Computed values

orthorhombic PtSi (Pnma), (0 0 1) face, 11.8 Å film by DFT-LDA -> calculated E_gap 0.00 eV; vs experimental value: bulk PtSi (B31, Pnma): band gap = 0 eV (a metal, no gap)
BaGaIn3Mg (P3m1) by SOGGA11 -> calculated E_gap 0.00 eV
N2ScZr (R-3m) by WC -> calculated E_gap 0.00 eV
GeOSc (P4/nmm), (1 0 0) face, 9.2 Å film by mBEEF -> calculated E_gap 0.00 eV
fct CoPt by GGA-PBEsol -> calculated E_gap 0.00 eV; vs experimental value: CoPt (phase not stated): band gap = 0 eV (metallic, no gap)
Cu2I3 (Cc), (0 1 0) face, 18.4 Å film by HSE06 hybrid DFT -> calculated E_gap 0.00 eV
ε-Cu3Sn (Pmmn) by HSEsol -> calculated E_gap 0.00 eV; vs experimental value: Cu3Sn (Cmcm): band gap = 0 eV (metallic, no gap)
Ca4Mg5Sc (P4/mmm), (1 1 0) face, 8.0 Å film by DFT-LDA -> calculated E_gap 0.00 eV
ClIRb (P-1), (1 0 0) face, 18.3 Å film by r2SCAN+D3(BJ)-ATM -> calculated E_gap 2.17 eV
Ag2CuNi3O6 (C2/m) by GGA-PBEsol (remark: doubtful: it relaxed to a cell whose proportions differ from the given one's by over 8%) -> calculated E_gap 0.00 eV
RuIr5 (P4/mmm), (110) surface, 3.8 Å film by HSE06 hybrid DFT -> calculated E_gap 0.00 eV
La5In3 (I4/mcm), (101) surface, 13.8 Å film by HSE06 hybrid DFT -> calculated E_gap 0.00 eV